{"formula": "TaSbS5", "sg": "Amm2", "xc": "SevenNet-0 (machine-learned potential)", "remark": "doubtful: it relaxed to a cell whose proportions differ from the given one's by over 8%", "lowest optical phonon at the zone centre (negative if imaginary) [cm⁻¹]": -98.55}
{"formula": "WZrO5", "sg": "I4mm", "case": "at a pressure of 20 GPa", "xc": "r²SCAN", "calculated smallest direct gap [eV]": 2.112}
{"formula": "ordered Sc0.75In0.25N", "sg": "R-3m", "xc": "vdW-DF-cx", "calculated smallest direct gap [eV]": 1.648}
{"formula": "Sn2GeSiO8", "sg": "Pmmm", "case": "+1.6% uniaxial strain along [100]", "xc": "GGA-PBE", "calculated smallest direct gap [eV]": 0.810}
{"formula": "Li2FeP2S6", "sg": "P312", "xc": "GGA-PBEsol", "magnetic moment [μB/atom]": 0.36}
{"formula": "Zn4S3O", "sg": "Cm", "case": "-2.4% biaxial strain in the (010) plane", "xc": "GGA-PBEsol", "electron effective mass [m_e]": 0.17}
{"formula": "Ga2NP", "sg": "P-4m2", "xc": "PBE+D3(BJ)", "volume [Å³/atom]": 15.7}
{"formula": "ordered Sn0.5Si0.5O2", "sg": "P2_1", "xc": "HSE06@PBE", "calculated band gap [eV]": 4.20}
{"formula": "BaGeZr2O6", "sg": "Pmm2", "xc": "SevenNet-0 (machine-learned potential)", "volume [Å³/atom]": 15.1}
{"formula": "Pd3As2Se2", "sg": "C2/m", "xc": "GGA-PBEsol", "shortest distance from Pd to its first shell of neighbours [Å]": 2.466, "longest distance from Pd to its first shell of neighbours [Å]": 3.133}
{"formula": "Al3ZnEu2", "sg": "R-3m", "xc": "LDA", "largest spin moment on one atom [μB]": 6.679}
{"formula": "Ti2La2O5Te", "sg": "P4/mmm", "xc": "GGA-PBE", "density of states within about 0.2 eV of the Fermi level [states/eV per atom]": 0.424}
{"formula": "Bi2Te2Se", "case": "sheet, +1.6% biaxial strain in its plane", "xc": "GGA-PBEsol", "electron affinity [eV]": 4.84}
{"formula": "ordered Zn0.5Hg0.5S0.5Te0.5", "sg": "R3m", "xc": "Stillinger-Weber (force field)", "shear modulus (Hill average) [GPa]": 23.78, "Young's modulus (Hill average) [GPa]": 63.55, "elastic constant C11 [GPa]": 99.62, "elastic constant C12 [GPa]": 49.74, "elastic constant C13 [GPa]": 45.19, "elastic constant C33 [GPa]": 102.1}
{"formula": "Fe2Cd2O5", "sg": "Cc", "xc": "PBE+U", "largest spin moment on one atom [μB]": 4.250}
{"formula": "InAgLa2Sb4", "sg": "P-4m2", "xc": "PET-MAD-S 1.6 (machine-learned potential)", "formation energy [eV/atom]": -0.78}
{"formula": "NiPtCo2Fe2", "sg": "P4mm", "xc": "EAM (force field)", "shear modulus (Hill average) [GPa]": 67.98, "Young's modulus (Hill average) [GPa]": 183.6, "elastic constant C11 [GPa]": 237.0, "elastic constant C12 [GPa]": 192.6, "elastic constant C13 [GPa]": 182.7, "elastic constant C33 [GPa]": 246.0}
{"formula": "pseudocubic cadmium indium selenide", "case": "uniaxially strained by -3.6% along [100], zero transverse strain", "xc": "revTPSS", "calculated smallest direct gap [eV]": 1.160, "observed": "unstrained CdIn2Se4 (α, P-42m): smallest direct gap = 1.73 eV (absorption edge)"}
{"formula": "GaAuSe2", "sg": "P3m1", "xc": "GGA-PBE", "formation energy [eV/atom]": -0.24}
{"formula": "PbBaPI", "sg": "Pmm2", "xc": "GGA-PBE", "longest distance from P to its first shell of neighbours [Å]": 3.108}
{"formula": "GeSiO4", "sg": "F-43m", "xc": "HSE06@PBE", "calculated band gap [eV]": 6.30}
{"formula": "ZrPbO2Se", "sg": "P4mm", "case": "+2% (100) biaxial strain", "xc": "AM05", "electron effective mass [m_e]": 0.53}
{"formula": "TaMo5N6", "sg": "C2/m", "xc": "WC", "density of states within about 0.4 eV of the Fermi level [states/eV per atom]": 0.433}
{"formula": "ScInCd2Al2O8", "sg": "Pm", "case": "at 3 GPa", "xc": "SevenNet-0 (machine-learned potential)", "volume [Å³/atom]": 12.2}
{"formula": "TiZrPbSnO6", "sg": "Imm2", "xc": "r²SCAN", "remark": "doubtful: it includes the strain energy of another functional's geometry", "formation energy [eV/atom]": -2.63}
{"formula": "hcp tantalum metal", "sg": "P6_3/mmc", "xc": "spline MEAM (force field)", "volume [Å³/atom]": 19.4, "observed": "Ta (P-421m): volume = 18.41 Å³/atom (diffraction)"}
{"formula": "AlGa2P2As", "sg": "I-4m2", "xc": "MACE-MPA-0 (machine-learned potential)", "elastic constant C44 [GPa]": 54.38}
{"formula": "Sc2InAlN4", "sg": "C2/m", "case": "+0.8% uniaxial strain along [100]", "xc": "GGA-PBEsol", "remark": "doubtful", "electron effective mass [m_e]": 0.60}
{"formula": "chalcopyrite zinc silicon diarsenide", "xc": "PBEsol+D3(BJ)", "electron effective mass [m_e]": 0.34}
{"formula": "BaSrHfSnO6", "sg": "P42/mmc", "xc": "GGA-PBEsol", "lowest optical phonon at the zone centre (negative if imaginary) [cm⁻¹]": -130.1}
{"formula": "NiCoRu2Ge4", "sg": "R-3m", "xc": "GGA-PBE", "density of states within about 0.2 eV of the Fermi level [states/eV per atom]": 0.781}
{"formula": "TiWO4", "sg": "Cmmm", "case": "-1% uniaxial deformation along [100]", "xc": "GGA-PBE", "longest distance from Ti to its first shell of neighbours [Å]": 2.023, "mean transverse strain [%]": 0.199}